Crystal & Symmetry & Case & observed & Method & Result \\
\hline
cesium rubidium gold phosphide Cs$_3$RbAu$_2$P$_2$ & Pm, No. 6 & - & - & WC & computed largest E$_g$ near the Fermi energy 0.709 eV; computed HOMO-LUMO energy gap ΔE$_{HL}$ 0.709 eV \\
actinium manganese nickel oxide Ac$_2$MnNiO$_6$ & C2/m, No. 12 & - & - & HSE06 & computed largest E$_g$ near the Fermi energy 2.619 eV; computed HOMO-LUMO energy gap ΔE$_{HL}$ 2.619 eV; maximum site-projected spin moment 2.835 μ_B \\
M-YTaO4 & C2/c & Br substituting for O (3-fold site), 1 in 16 & undoped YTaO4 (C2/c): band gap = 5.0 eV (transmittance) & LAK & computed largest E$_g$ near the Fermi energy 3.005 eV; computed HOMO-LUMO energy gap ΔE$_{HL}$ 0.926 eV \\
beta-BiO$_4$Ta & - & - & band gap = 3.06 eV (powder, UV-vis diffuse reflectance) & mTASK & computed largest E$_g$ near the Fermi energy 4.071 eV; computed HOMO-LUMO energy gap ΔE$_{HL}$ 4.071 eV \\